Computed values

When trigonal Sn3N4 (space group P31c, #159) is calculated with PET-OMAD-S (machine-learned potential), the lowest optical-branch frequency at the BZ center (negative for an imaginary mode) is 62.19 1/cm.
We ran PBEsol on Hf4ZrN5 (space group R-3m) and found that its lattice constant a is 3.180 Å, its cell length c is 39.12 Å, its density is 12.73 g cm⁻³, its mean nearest-neighbour distance is 2.241 Å, its minimum first-shell distance around N is 2.221 Å and its longest N–neighbour distance in the first coordination sphere is 2.291 Å.
When orthorhombic ZrTaSi2 (space group Pmmm, #47) is calculated with r2SCAN (remark: doubtful: it includes the strain energy of another functional's geometry), the enthalpy of formation is -0.34 eV per atom.
We ran PBEsol on trigonal GaTaCSi (space group P3m1, #156) (P = 1.5 GPa) and found that its electronic DOS in a window of about ±0.2 eV centered on the Fermi energy is 0.416 states/eV per atom.
When monoclinic In2AuSb3 (space group Cc, #9) is calculated with PBEsol, the electronic DOS in a window of about ±0.4 eV centered on the Fermi energy is 0.489 states/eV per atom and the ΔE vs. Imm2 order is 0.458 meV atom⁻¹.
When hcp Al (initial structure: hcp) is calculated with r2SCAN, the bulk modulus B0 is 89 GPa. In experiments on Al (Fm-3m), the bulk modulus is 76 GPa (polycrystal, average value).
We ran PBEsol on cubic LaB6 (space group Pm-3m, #221) and found that its electronic DOS in a window of about ±0.2 eV centered on the Fermi energy is 0.130 states/eV per atom.
We ran PBEsol on orthorhombic perovskite BaTiO3 (-0.75% biaxial strain parallel to (010)) and found that its longest Ba–neighbour distance in the first coordination sphere is 2.893 Å and its strain perpendicular to the (010) plane is 0.341 %.
When NaLiC2 (space group C2/c) (-1.5% biaxial strain in the (001) plane) is calculated with MACE-MPA-0 (machine-learned potential), the strain energy per atom is 1.874 meV atom⁻¹ and the mean in-plane normal stress in the tension-positive convention is -1.401 GPa.
We ran SevenNet-l3i5 (machine-learned potential) on rhombohedral BaCO3 (space group R32, #155) and found that its average volume per atom is 17.6 A^3/atom. Experiment gives BaCO3 (Pnma) a volume of 15.23 Å³/atom (298 K, diffraction).
We ran PBE on trigonal TaNbC (space group P3m1, #156) and found that its average volume per atom is 14.1 A^3/atom.
We ran r2SCAN on monoclinic Ta3VO8 (space group P2/m, #10) (+1% biaxial strain parallel to (001)) and found that its electronic DOS in a window of about ±0.4 eV centered on the Fermi energy is 0.345 states/eV per atom, its spin polarization near the Fermi level is 46.20 % and its largest on-site spin moment is 2.335 Bohr magnetons.